DFT results

Crystal, Symmetry, Case, measured, Theory, Remark, Result
intermetallic CoPt4Cd, P4/mmm, -, -, AM05, -, electronic density of states near the Fermi level (within about 0.4 eV) 0.895 states/eV per atom; spin polarization near EF -28.66 %; largest atomic spin magnetic moment 1.999 Bohr magnetons
L12 FePt3, -, "+3% [110] uniaxial strain, lateral dimensions fixed", -, r2SCAN, not the ground state; without LO-TO splitting, highest phonon wavenumber at q = 0 (without LO–TO splitting) 179 cm⁻¹
Na2LiTaS4 (sodium lithium tantalum sulfide), P-42m, "ε_[100] = -2%, uniaxial", -, TPSSh, -, calculated bandgap 4.0 eV
intermetallic Co2TiAl, P4/mmm, -, -, optB88-vdW, -, volume per atom 12 Å³ per atom
KMg2InSe2S2, Fmm2, -, -, HSE06, -, calculated bandgap 2.9 eV
ordered GaAs0.5Sb0.5, R-3m, -, -, r2SCAN, -, formation energy per atom 0.0 eV atom⁻¹
γ-gallium selenide, -, sheared by +3% between the [11-20] and [1-100] axes, unstrained GaSe (R3m): band gap = 2.0 eV, rVV10, -, calculated minimum direct band gap 0.300 eV
PdTl2F6 (palladium thallium fluoride), Fm-3m, "ε_[110] = -2.25%, uniaxial", -, PBEsol, -, strain-induced change in total energy 0.551 meV/atom; uniaxial tensile stress (negative in compression) -0.462 GPa
HfMoS3Te, P3m1, at p = 2 GPa, -, r2SCAN+D3(BJ), without LO-TO splitting, highest phonon wavenumber at q = 0 (without LO–TO splitting) 443 cm⁻¹
Sr4MgAsP7, Cm, -, -, r2SCAN, -, average high-frequency dielectric constant 7.948; direction-averaged n(0) 2.819
ordered Cd0.75Zn0.25Te, P-4m2, -, -, PBEsol, -, lattice constant a 4.507 Å; unit-cell edge length c 12.83 Å; theoretical density 5.819 g cm⁻³; mean nearest-neighbour (NN) spacing 2.749 Å
ordered ScTa0.5Nb0.5Ge, P-4m2, -, -, PBEsol, -, volume per atom 18 Å³ per atom
PtRh3, Pmm2, on the lattice of PtAu3, -, HSE06, -, electronic density of states near the Fermi level (within about 0.2 eV) 1.040 states/eV per atom; average vF 5.728 10⁵ m/s
SrAs2SeS3, P1, -, -, r2SCAN, -, "ω_max(Γ) of the simulation cell 413.9 cm⁻¹; E_mix (ref. SrAs2S4 and SrAs2Se4, both P1) -1.797 meV/atom"
SrCd2Si2 (strontium cadmium silicide), I4/mmm, -, -, MS-B86bl, -, electronic density of states near the Fermi level (within about 0.2 eV) 0.224 states/eV per atom
CaScNi2Al4, Amm2, -, -, HISS+SOC, -, calculated bandgap 0.0 eV
PbZn3Se3Te, P3m1, -, -, HSE06, -, calculated minimum direct band gap 1.939 eV; directionally averaged hole effective mass (harmonic mean) 0.372 mₑ
KTO, Cmmm, -, "KTaO3 (Pm-3m): volume = 12.69 Å³/atom (298 K, diffraction)", PET-OMat-S (machine-learned potential), -, volume per atom 14 Å³ per atom
L21 AuAgZn2, -, cell parameters taken from ScAgZn2, -, r2SCAN-L, -, electronic density of states near the Fermi level (within about 0.2 eV) 0.248 states/eV per atom; average vF 14.04 10⁵ m/s
ordered GeS0.5Se1.5, Cm, ε_biax = -3.6% in the (001) plane, -, HSE06+D3(BJ), -, calculated minimum direct band gap 1.971 eV; strain-induced change in total energy 16.19 meV/atom; average in-plane stress (tensile positive) -2.871 GPa
RaHfO3 (radium hafnium oxide), Pm-3m, -, -, PBEsol, doubtful: two programs disagree under PBEsol, directionally averaged hole effective mass (harmonic mean) 0.592 mₑ
LiSrAs, P4/nmm, -, -, GAM, doubtful, average high-frequency dielectric constant 11.45; direction-averaged n(0) 3.383
rock-salt ZnO, Fm-3m, -1% uniaxial strain along [001], -, rigid-ion Morse (force field), -, lowest optical phonon frequency at Γ (imaginary shown as negative) 319.2 cm⁻¹
intermetallic LaSc2Ga3, P4/mmm, ε_biax = -0.8% in the (001) plane, -, r2SCAN, -, electronic density of states near the Fermi level (within about 0.2 eV) 0.450 states/eV per atom; strain-induced change in total energy 0.894 meV/atom; average in-plane stress (tensile positive) -0.861 GPa
intermetallic Ba3La, Cmmm, cell parameters taken from Ba3Sr, -, r2SCAN, -, mean nearest-neighbour (NN) spacing 4.149 Å; average distance from the La site to its 8 nearest neighbors 4.210 Å
intermetallic Pd3PtPb4, Pm, -, -, r2SCAN, -, lowest optical phonon frequency at Γ (imaginary shown as negative) 41.63 cm⁻¹
Mg2CdZnTe4, Pmm2, -, -, r2SCAN, -, average electron effective mass 0.16 mₑ
2H-tungsten diselenide, P6_3/mmc, -, highest zone-centre phonon = 310 cm⁻¹ (resonant Raman scattering), r2SCAN+D3(BJ), without LO-TO splitting, highest phonon wavenumber at q = 0 (without LO–TO splitting) 311 cm⁻¹
ordered ZnSn0.5Ge0.5N2, I-4, "ε_[001] = -1%, uniaxial", -, PBEsol, -, volume per atom 12 Å³ per atom
Sb3AsN4O4, P1, -, -, r2SCAN+D4, -, average electron effective mass 0.49 mₑ
B2NP, P3m1, -, -, PET-OMAD-S (machine-learned potential), -, GH 164.0 GPa; aggregate Young's modulus Y (VRH) 392.9 GPa; single-crystal elastic constant C11 386.1 GPa; single-crystal elastic constant C12 85.93 GPa; single-crystal elastic constant C13 109.5 GPa; single-crystal elastic constant C33 621.0 GPa
NbO, R-3m, -, NbO (Pm-3m): volume = 12.44 Å³/atom (diffraction), r2SCAN+SOC, -, volume per atom 11 Å³ per atom